Computed values

With r2SCAN+rVV10, we obtain for tetragonal Cl2 F2 Re1 in I4/mmm, no. 139 a max. atomic moment of 1.36 Bohr magnetons, a magnetisation μ0M of 0.00 T and an energy change from FM to the most stable non-FM ordering of -119 meV per magnetic atom.
Calculations on hexagonal N2 Ta1 Zr1 in P63/mmc, no. 194 with DFT (PBE) yield a mean atomic volume of 11.3 Å^3/atom.
With r2SCAN+rVV10, we obtain for trigonal I2 Mn3 Pt2 Te6 in P-3m1, no. 164 a ΔEf of -0.50 eV atom⁻¹.
Calculations on Cs3AuSe2 in R-3c (no spin) with DFT (PBE) yield a ΔEf of -1.00 eV atom⁻¹.
With r2SCAN+rVV10, we obtain for orthorhombic CuCl2 (cupric chloride) in Pnnm, no. 58 a mean atomic volume of 21.2 Å^3/atom. Experiment gives CuCl2 (C2/m) a volume of 21.92 Å³/atom (diffraction).
Calculations on orthorhombic H2 K4 Nb3 O10 in Amm2, no. 38 with DFT (r2SCAN) yield a magnetization M of 0.00 Bohr magnetons per atom.
With r2SCAN+rVV10, we obtain for cubic Cl3 H4 N1 V1 in P-43m, no. 215 a ΔEf of -1.04 eV atom⁻¹.
Calculations on orthorhombic VF3 (vanadium trifluoride) in Imma, no. 74 with DFT (r2SCAN) yield a ΔEf of -3.23 eV atom⁻¹. Experimentally, VF3 (R-3c) has a formation enthalpy of -1297 kJ/mol (298.15 K).